At the DFT-PBEsol level, SnCd3Se2Te2 (space group C2/m) (+2% biaxial strain parallel to (001)) shows a lattice parameter a of 14.09 Å, a unit cell dimension b of 4.266 Å, a length of lattice vector c of 7.084 Å, a mass density of 6.897 g/cm^3, a mean nearest-neighbor separation of 2.856 Å and a shortest Sn–neighbor distance in the first coordination shell of 2.940 Å. According to MACE-MPA-0 (machine-learned potential), GdMn2Sb2 (space group P-3m1) has a G_VRH of 17.27 GPa, a VRH-averaged elastic modulus E of 46.21 GPa, a C11 of 69.58 GPa, a C12 of 28.10 GPa, a C13 of 36.41 GPa and a C33 of 94.87 GPa. According to DFT (r2SCAN), NbHf3O8 (space group P2/m) ([010] axis strained uniaxially by +3%) has a lattice parameter a of 4.785 Å, a unit cell dimension b of 3.259 Å, a length of lattice vector c of 9.546 Å, a mass density of 8.439 g/cm^3, a mean nearest-neighbor separation of 2.055 Å and a shortest Hf–neighbor distance in the first coordination shell of 2.052 Å. At the MACE-MPA-0 (machine-learned potential) level, Fe7Al2Ga2 (space group P-6m2) shows a C44 of 32.30 GPa. According to AM05, CaBi2SnO6 (space group R-3) (+0.75% biaxial strain parallel to (0001)) has a calculated minimum vertical band gap of 2.875 eV. According to DFT-PBE, PtAg (space group P4/mmm) has a formation energy from the elements of 0.0 eV atom⁻¹. At the GW (G0W0@PBEsol) level, 2H-AlN shows a calculated minimum vertical band gap of 5.755 eV. As measured, AlN (P63mc) has a band gap of 6.2 eV (2H, 300 K). At the MACE-MPA-0+D3(BJ) (machine-learned potential) level, SbI3Cl8 (space group P-1) shows an atomic volume of 33 Å^3/atom. Experimentally, SbI3Cl8 (P-1) has a volume of 31.29 Å³/atom (diffraction). At the DFT-PBEsol level, CaBaHfZrO6 (space group Pm) ([100] axis strained uniaxially by +1%) shows an effective mass of electrons of 0.66 m_0. According to DFT-PBEsol, Ba2HfPbO6 (space group P4/mmm) (remark: doubtful) has a directionally averaged hole effective mass (harmonic mean) of 0.820 m_0. According to DFT-PBE, Li2SrTa2O7 (space group I4/mmm) has an effective mass of electrons of 0.43 m_0. According to non-SCC DFTB+LJ (tight binding), a two-dimensional crystal of MoS2 (ε_biax = +3% in plane) has a min. optical phonon freq. at Γ (imag. as negative) of 478.0 cm-1. At the SevenNet-0+D3(BJ) (machine-learned potential) level, KCuO (space group I4/mmm) shows a formation energy from the elements of -1.0 eV atom⁻¹. According to PET-MAD-S 1.6 (machine-learned potential), Pt6Au5Zn (space group P-6m2) has an atomic volume of 16 Å^3/atom. At the DFT-PBE level, Sr2BN2Cl (space group R-3m) shows a min. optical phonon freq. at Γ (imag. as negative) of 53.15 cm-1. At the HSE06@PBE level, GeSi5N8 (space group Pm) shows a calculated E_gap of 5.4 eV. According to DFT-PBE, AlBiFe2O6 (space group R3) has a directionally averaged hole effective mass (harmonic mean) of 1.530 m_0 and a largest single-site spin moment (m_max) of 3.529 μB. At the DFT-PBEsol level, Ga-I shows a lattice parameter a of 4.498 Å, a length of lattice vector c of 4.511 Å, a mass density of 5.970 g/cm^3, a mean nearest-neighbor separation of 2.495 Å, a shortest Ga–neighbor distance in the first coordination shell of 2.495 Å and a maximum first-shell Ga–neighbour separation r_max of 2.772 Å. In the lab, it shows a = 4.521, b = 7.662, c = 4.527 Å (293 K, on the paper's own axes) and a density of 5.9 g/cm³ (α). According to EAM (force field), CoPt2Ni (space group Pmmm) (+1.5% biaxial strain in the (100) plane) has a strain-induced change in total energy of 5.073 meV per atom and a mean in-plane normal stress in the tension-positive convention of 4.262 GPa. At the DFT-PBE level, Sn2SSe (space group R-3m) (-1% biaxial strain parallel to (10-10)) shows a strain-induced change in total energy of 1.443 meV per atom and a mean in-plane normal stress in the tension-positive convention of -0.875 GPa. According to PBE+D3(BJ), TaSnS2Se2 (space group P3m1) has a D(E) averaged from about 0.2 eV below to about 0.2 eV above E_F of 0.483 states/eV per atom. According to DFT-PBE, Sn3GeSi2N8 (space group Pm) (-2.25% (001) biaxial strain, out-of-plane dimension fixed) has a calculated E_gap of 1.1 eV. At the hybrid DFT (HSE06) level, a sheet of BiI3 shows a calculated E_gap of 3.3 eV. At the DFT (r2SCAN) level, HfTiNbN3 (space group P-3m1) (P-3m1 configuration, 0% heteroatomic pairs) shows a formation energy from the elements of -1.7 eV atom⁻¹.